Calculated properties

ZnMnTe2 (Pmmm), +2.25% biaxial strain in the (010) plane, other dimensions held by revTPSS => density of states within about 0.4 eV of the Fermi energy 0.252 states/eV per atom, maximum site-projected spin moment 4.118 Bohr magnetons
H2Sb2TiO6 (P-3m1) by GGA-PBE => theoretical energy band gap 2.3 eV
FeAl2O4F (P1) by PBE+U => formation energy from the elements -2.8 eV/atom
orthorhombic CoCuGeSi (Pmc21, no. 26), +2.4% uniaxial strain along [010] by AM05 => density of states within about 0.2 eV of the Fermi energy 0.334 states/eV per atom, energy difference ΔE with respect to the unstrained lattice 2.943 meV/atom, σ_uniaxial (tensile > 0) 3.072 GPa
Fe2Pt (P-3m1) by GGA-PBEsol => density of states within about 0.2 eV of the Fermi energy 1.112 states/eV per atom, average Fermi velocity 2.790 10⁵ m/s, spin polarization near E_F -68.70 %, maximum site-projected spin moment 2.737 Bohr magnetons
cubic La2O3, +1.6% biaxial strain in the (111) plane by r2SCAN+D3(BJ) => energy difference ΔE with respect to the unstrained lattice 5.440 meV/atom, mean in-plane stress σ_∥ (positive = tensile) 2.933 GPa
CaSn2Sb2 (I4/mmm), at 4 GPa by GGA-PBEsol => length of lattice vector a 4.206 Å, c 15.48 Å, mass density 6.319 g/cc, avg. NN distance r_NN 2.981 Å, mean bond length between the Sn site and its 8 nearest neighbours 3.103 Å
Cr2O3 (R-3c) by PBEsol+U => maximum site-projected spin moment 2.927 Bohr magnetons; vs experiment: ordered moment 2.48 μB (for Cr, spherical neutron polarimetry)
GaAlPAs (R3m), +1% biaxial strain in the (11-20) plane by GGA-PBEsol (remark: without LO-TO splitting) => highest phonon wavenumber at q = 0 (without LO–TO splitting) 414 cm-1
monoclinic gallium telluride Ga2Te3 (Cc, no. 9) by HSE06@PBE => theoretical direct band gap 1.201 eV
monoclinic cobalt platinum nickel silicide CoPtNi2Si4 (Pm, no. 6) by SevenNet-l3i5 (machine-learned potential) => formation energy from the elements -0.6 eV/atom
tetragonal lead hafnium titanium oxide Pb2HfTiO6 (P4/mmm, no. 123) by PBE+U => theoretical direct band gap 2.251 eV
orthorhombic cobalt copper indium antimonide CoCuInSb (Pmn21, no. 31), -1.2% biaxial strain in the (001) plane by GGA-PBE => length of lattice vector a 3.940 Å, b 5.040 Å, c 7.207 Å, mass density 8.332 g/cc, avg. NN distance r_NN 2.535 Å, shortest Sb–neighbor distance in the first coordination shell 2.564 Å
HfTi7Si8 (Fmmm), +1% biaxial strain in the (100) plane by GGA-PBEsol => V/N 15 Å³/atom
orthorhombic titanium nickel silicide TiNiSi4 (Amm2, no. 38), at 8 GPa by LDA => density of states within about 0.2 eV of the Fermi energy 0.559 states/eV per atom
TlAlH4 (I4/mcm) by SevenNet-l3i5 (machine-learned potential) => V/N 13 Å³/atom
monoclinic Ta6CN5 (P2/m, no. 10), at 6 GPa by GGA-PBEsol => density of states within about 0.4 eV of the Fermi energy 0.370 states/eV per atom
monoclinic SbTaS4 (Cm, no. 8), at 3 GPa by PBE+D3(BJ) => length of lattice vector a 11.50 Å, b 3.388 Å, c 6.249 Å, mass density 5.994 g/cc, avg. NN distance r_NN 2.471 Å, shortest Ta–neighbor distance in the first coordination shell 2.402 Å
triclinic B4N2AsP (P1, no. 1), +2% uniaxial strain along [001] by GFN1-xTB (tight binding) => theoretical energy band gap 0.0 eV
SrBi2TiO6 (R32) by PET-OMat-S (machine-learned potential) (remark: without LO-TO splitting) => highest phonon wavenumber at q = 0 (without LO–TO splitting) 692 cm-1
cubic silver fluoride AgF (Fm-3m, no. 225), on the lattice of NaF by r2SCAN+D4 => average Fermi velocity 2.287 10⁵ m/s
monoclinic AgInPBr (P2/m, no. 10) by GGA-PBEsol => formation energy from the elements -0.2 eV/atom
cubic ZrO2, at 12 GPa by r²SCAN => softest optical mode frequency at q = 0 (negative if unstable) 289.6 cm-1
GeSc2Se2Te2, two-dimensional crystal by GGA-PBEsol => softest optical mode frequency at q = 0 (negative if unstable) 27.85 cm-1